Calculated properties

Ti3Se4 in C2/m, under 4 GPa; TM (remark: doubtful); total magnetic moment per atom: 0.04 μ_B/atom
Ga5Te6 in C2/m; DFT-PBEsol (remark: without LO-TO splitting); highest Γ-point phonon frequency: 175 cm-1
V2Ti4C3N3 in P3m1; DFT-PBEsol; bulk modulus B0: 271 GPa
Mg2RhAl3 in R-3m, at 20 GPa; DFT-r2SCAN; volume change: -13.74 %
ordered Sr0.5Ca0.5Ti2O5 in P1; MACE-MPA-0 (machine-learned potential); G_VRH: 37.31 GPa; Young's modulus E in the Hill approximation: 98.04 GPa; isotropic Poisson ratio (VRH): 0.314; longitudinal acoustic velocity (polycrystalline average): 6.109 km s⁻¹; isotropic aggregate VS: 3.182 km s⁻¹; θD from elastic constants: 445.2 K
SnReSe4 in C2/m; DFT (LDA); average DOS within approximately ±0.2 eV of the Fermi level: 0.812 states/eV per atom; near-EF spin polarization: 24.11 %; maximum spin magnetic moment on a single atom: 0.738 μ_B
SiC7 in Cm; r2SCAN-L (remark: doubtful: it includes the strain energy of another functional's geometry); ΔEf: 0.39 eV atom⁻¹
6R-TaS2 in R3m, -1.5% biaxial strain in the (0001) plane; r2SCAN+D3(BJ); cell parameter a: 3.291 angstrom; c-axis length: 35.90 angstrom; density ρ: 7.250 g/cm³; mean NN distance: 2.453 angstrom; smallest first-neighbour distance of sulfur: 2.450 angstrom; longest S bond length in the first coordination shell: 2.459 angstrom; vs experiment: unstrained TaS2 (6R, R3m): a = 3.335, c = 35.85 Å; unstrained TaS2 (trigonal): density = 7.1 g/cm³ (powder, pyknometric)
IrGe in Pnma, at 12 GPa; PET-OMAD-S (machine-learned potential); volume: 14.5 Å3/atom; vs experiment: IrGe (Pnma) at ambient pressure: volume = 15.37 Å³/atom (diffraction)
GdScSi in I4/mmm, +1.5% biaxial strain in the (001) plane; DFT-PBEsol; volume: 22.9 Å3/atom
Rb2GeBr2I2 in I4/mmm; DFT-r2SCAN; calculated minimum direct energy gap: 1.360 eV
Dy2CuGa in P4/mmm, uniaxially strained by -2.25% along [001]; DFT-HSE06 (remark: not the ground state); calculated band gap Eg: 0.00 eV
ordered GaP0.5As0.5 in P4/mmm; DFT-r2SCAN; volume: 17.8 Å3/atom
Ti4NbMo3Fe4 in P2/m, under 16 GPa; DFT-PBEsol; calculated band gap Eg: 0.00 eV
Sc2TiO in P6_3/mmc, fixed Sc2ZrO cell; DFT-HSE06; calculated band gap Eg: 0.00 eV
CoAl2 in I4/mmm; DFT-r2SCAN (remark: doubtful: a missing or small moment may come from starting with too little spin, or none); average DOS within approximately ±0.2 eV of the Fermi level: 0.517 states/eV per atom; average Fermi velocity: 3.015 10⁵ m/s